According to r2SCAN0, rocksalt YSb has a C<sub>33</sub> of 158 GPa, a C<sub>44</sub> of 33.5 GPa and a C<sub>66</sub> of 33.5 GPa. According to SCAN, 1T-TiSe<sub>2</sub> has a C<sub>33</sub> of 26.1 GPa, a C<sub>44</sub> of 8.2 GPa and a C<sub>66</sub> of 44.0 GPa. Experimentally, it has a C33 of 39 GPa, a C44 of 14.3 GPa and a C66 of 39 GPa (trigonal, single crystal, inelastic neutron scattering). According to LAK, tetragonal Mo<sub>2</sub>N has a C<sub>33</sub> of 410 GPa, a C<sub>44</sub> of 38.1 GPa and a C<sub>66</sub> of 159 GPa. According to BEEF-vdW, BaMn<sub>2</sub>P<sub>2</sub> (I4/mmm) has a C<sub>33</sub> of 83.8 GPa, a C<sub>44</sub> of 29.7 GPa and a C<sub>66</sub> of 42.1 GPa. According to rVV10, CaB3O3(OH)5·4H2O (P21/c) has a C<sub>33</sub> of 55.1 GPa, a C<sub>44</sub> of 26.0 GPa and a C<sub>66</sub> of 15.5 GPa. At the MS2 level, 211 MAX phase V<sub>2</sub>AlC shows a C<sub>33</sub> of 340 GPa, a C<sub>44</sub> of 160 GPa and a C<sub>66</sub> of 133 GPa. At the HSEsol level, monoclinic Ga<sub>2</sub>O<sub>3</sub> shows a C<sub>33</sub> of 372 GPa, a C<sub>44</sub> of 57.9 GPa and a C<sub>66</sub> of 102 GPa. According to HSEsol, KF (Fm-3m) has a C<sub>33</sub> of 74.1 GPa, a C<sub>44</sub> of 14.0 GPa and a C<sub>66</sub> of 14.0 GPa. Experiment gives KF (Fm-3m) a C44 of 12.52 GPa (NaCl type, single crystal, 300 K, adiabatic). According to revPBE+D3, LiF (Fm-3m) has a C<sub>33</sub> of 133 GPa, a C<sub>44</sub> of 63.6 GPa and a C<sub>66</sub> of 63.6 GPa. Measurements on it find a C44 of 62.8 GPa (cubic, single crystal, 298 K). According to HSE, Y3Ga5O12 (Ia-3d) has a C<sub>33</sub> of 286 GPa, a C<sub>44</sub> of 95.3 GPa and a C<sub>66</sub> of 95.3 GPa. Experimentally, it has a C44 of 95.5 GPa (garnet, single crystal, 300 K). At the rVV10 level, cubic V<sub>3</sub>Si shows a C<sub>33</sub> of 257 GPa, a C<sub>44</sub> of 68.0 GPa and a C<sub>66</sub> of 68.0 GPa. In experiments on it, the C44 is 76.6 GPa (4.2 K). At the rev-vdW-DF2 level, β-LiGaO<sub>2</sub> shows a C<sub>33</sub> of 157 GPa, a C<sub>44</sub> of 48.5 GPa and a C<sub>66</sub> of 50.2 GPa. At the PBE0 level, ZrSiS (P4/nmm) shows a C<sub>33</sub> of 246 GPa, a C<sub>44</sub> of 95.4 GPa and a C<sub>66</sub> of 128 GPa. At the DFT-LDA level, dolomite CaMg(CO<sub>3</sub>)<sub>2</sub> shows a C<sub>33</sub> of 121 GPa, a C<sub>44</sub> of 45.7 GPa and a C<sub>66</sub> of 72.6 GPa. Experimentally, it has a C33 of 113 GPa (dolomite, 298 K) and a C44 of 39.1 GPa (Brillouin scattering). According to HSE06+D3, Li<sub>2</sub>O (Fm-3m) has a C<sub>33</sub> of 242 GPa, a C<sub>44</sub> of 77.8 GPa and a C<sub>66</sub> of 77.8 GPa. Measurements on it find a C44 of 59 GPa (300 K, inelastic neutron scattering). According to GGA-PBE, hcp Re has a C<sub>33</sub> of 668 GPa, a C<sub>44</sub> of 155 GPa and a C<sub>66</sub> of 172 GPa. Experiment gives it a C33 of 683 GPa (hexagonal, single crystal, 298 K), a C44 of 162.5 GPa (single crystal, 298 K) and a C66 of 171.4 GPa (hexagonal, single crystal, 298 K). At the LAK level, InN shows a C<sub>33</sub> of 222 GPa, a C<sub>44</sub> of 55.1 GPa and a C<sub>66</sub> of 66.0 GPa. Experiment gives InN (P63mc) a C33 of 265 GPa (film, grazing-incidence inelastic x-ray scattering), a C44 of 55 GPa (film, grazing-incidence inelastic x-ray scattering) and a C66 of 58 GPa (film, grazing-incidence inelastic x-ray scattering). At the LAK level, rocksalt EuTe (Fm-3m) shows a C<sub>33</sub> of 86.8 GPa, a C<sub>44</sub> of 17.1 GPa and a C<sub>66</sub> of 17.1 GPa. In the lab, EuTe (Fm-3m) shows a C44 of 16.3 GPa (single crystal, 77.6 K, ultrasonic velocities). At the r2SCAN+D4 level, europium iron garnet (Eu<sub>3</sub>Fe<sub>5</sub>O<sub>12</sub>) shows a C<sub>33</sub> of 258 GPa, a C<sub>44</sub> of 69.0 GPa and a C<sub>66</sub> of 69.0 GPa. In experiments on it, the C44 is 76.2 GPa (garnet, single crystal, 300 K). At the PBE0 level, AlB2-type TaB<sub>2</sub> shows a C<sub>33</sub> of 497 GPa, a C<sub>44</sub> of 226 GPa and a C<sub>66</sub> of 261 GPa. According to BLYP, NaCl has a C<sub>33</sub> of 41.4 GPa, a C<sub>44</sub> of 12.7 GPa and a C<sub>66</sub> of 12.7 GPa. In experiments on it, the C44 is 12.8 GPa (cubic, single crystal, 298 K, adiabatic) and the C66 is 12.8 GPa (single crystal). According to HSEsol, Nb<sub>2</sub>AlC MAX phase has a C<sub>33</sub> of 323 GPa, a C<sub>44</sub> of 158 GPa and a C<sub>66</sub> of 120 GPa. At the MS2 level, B1 CaSe shows a C<sub>33</sub> of 117 GPa, a C<sub>44</sub> of 29.0 GPa and a C<sub>66</sub> of 29.0 GPa. At the r2SCAN0 level, antifluorite Mg<sub>2</sub>Pb shows a C<sub>33</sub> of 87.6 GPa, a C<sub>44</sub> of 40.0 GPa and a C<sub>66</sub> of 40.0 GPa. Experiment gives it a C44 of 30.9 GPa. According to r2SCAN+D3, B2 TiCo (Pm-3m) has a C<sub>33</sub> of 287 GPa, a C<sub>44</sub> of 94.0 GPa and a C<sub>66</sub> of 94.0 GPa. In experiments on it, the C44 is 68 GPa (rectangular parallelepiped resonance). According to r²SCAN, antifluorite Be<sub>2</sub>C has a C<sub>33</sub> of 606 GPa, a C<sub>44</sub> of 211 GPa and a C<sub>66</sub> of 211 GPa. According to BLYP, CoCO<sub>3</sub> (R-3c) has a C<sub>33</sub> of 136 GPa, a C<sub>44</sub> of 38.6 GPa and a C<sub>66</sub> of 51.9 GPa. According to r2SCAN+rVV10, rocksalt AgCl (Fm-3m) has a C<sub>33</sub> of 81.2 GPa, a C<sub>44</sub> of 4.6 GPa and a C<sub>66</sub> of 4.6 GPa. When it is measured, the C44 is 6.22 GPa (single crystal). At the GGA-PBE level, FeCr<sub>2</sub>O<sub>4</sub> (Fd-3m) shows a C<sub>33</sub> of 238 GPa, a C<sub>44</sub> of 72.8 GPa and a C<sub>66</sub> of 72.8 GPa. Measurements on it find a C44 of 116.7 GPa (chromite, single crystal, 298 K). At the r²SCAN level, L12 Cu<sub>3</sub>Au shows a C<sub>33</sub> of 201 GPa, a C<sub>44</sub> of 74.0 GPa and a C<sub>66</sub> of 74.0 GPa. Experimentally, Cu3Au (Pm-3m) has a C44 of 68 GPa (L1_2, single crystal, 298 K). According to PBE+D3, Ta4AlC3 (P63/mmc) has a C<sub>33</sub> of 442 GPa, a C<sub>44</sub> of 154 GPa and a C<sub>66</sub> of 172 GPa. At the HSE06+D3 level, chalcopyrite CuGaTe2 (I-42d) shows a C<sub>33</sub> of 84.7 GPa, a C<sub>44</sub> of 38.3 GPa and a C<sub>66</sub> of 38.3 GPa.